| formula | symmetry | system | functional | remark | result | observed |
|---|---|---|---|---|---|---|
| tetragonal ordered In₀.₅Ga₀.₅N | P4̄m2 | +2.4% strain applied along the [001] axis | HSE06@PBE | - | calculated lowest direct bandgap 1.289 eV | In0.5Ga0.5N (alloy, wurtzite, P63mc): band gap = 1.75 eV (film, 295 K, optical absorption) |
| NaCl-type lanthanum monoantimonide | - | - | DFT-PBEsol | without LO-TO splitting | highest-frequency Γ mode without LO–TO splitting 126 cm⁻¹ | - |